Calculated properties

When SnCsIBr2 perovskite (P4/mmm) is calculated with PET-OMat-S (machine-learned potential), the cell volume per atom is 44.0 Å³ per atom. When Mn2YGeC (Cmcm) is calculated with DFT-PBEsol, the cell volume per atom is 13.7 Å³ per atom. When Ga3AlO6 (Cm) is calculated with DFT-PBE, the cell volume per atom is 10.6 Å³ per atom. When ordered PtS0.5Se1.5 (P2/m) is calculated with r2SCAN+D3(BJ), the cell volume per atom is 20.6 Å³ per atom. When ordered Sc0.6Al0.3In0.1N (Amm2) is calculated with DFT-PBE, the cell volume per atom is 10.9 Å³ per atom. When SnGe4Si (P3m1) is calculated with r2SCAN+D3(BJ)-ATM, the cell volume per atom is 24.0 Å³ per atom. We ran DFT-PBEsol on VNb2Ta3N6 (P321) and found that its cell volume per atom is 11.0 Å³ per atom. When D03 Co3Fe is calculated with MACE-MPA-0 (machine-learned potential), the cell volume per atom is 11.4 Å³ per atom. When Al7Co (P2/m) is calculated with MEAM (force field), the cell volume per atom is 15.3 Å³ per atom. When ordered Ga0.5Sc0.5N (P4/mmm) is calculated with MACE-MPA-0 (machine-learned potential), the cell volume per atom is 10.8 Å³ per atom. We ran DFT-PBEsol on caesium dihydrogen arsenate (P2_1/m) and found that its cell volume per atom is 15.4 Å³ per atom. When CsH2AsO4 (Fdd2) is measured, the volume is 15.72 Å³/atom (diffraction). We ran DFT-PBE on Ga2AlAs2Sb (I-4m2) and found that its cell volume per atom is 25.7 Å³ per atom.